{"formula": "Rh4Pd", "case": "(001)-oriented film, thickness ≈ 14 Å, indexed as {110} in the underlying cubic cell, Co substituted for the outermost Rh", "xc": "r²SCAN", "remark": "doubtful", "electron work function [eV]": 4.45}
{"formula": "Ag2BiO3", "sg": "Pnn2", "case": "Br replacing O (site 1 of 3), substitution level 1/12", "xc": "HSE", "theoretical width of the largest electronic gap close to E_F [eV]": 0.962, "theoretical energy gap between occupied and unoccupied states [eV]": 0.865, "total spin moment per cell [μB]": 1, "highest spin moment of any atom [μB]": 0.187, "observed": "undoped Ag2BiO3 (orthorhombic Pnn2): band gap = 1.25 eV (ceramic, spectroscopic ellipsometry)"}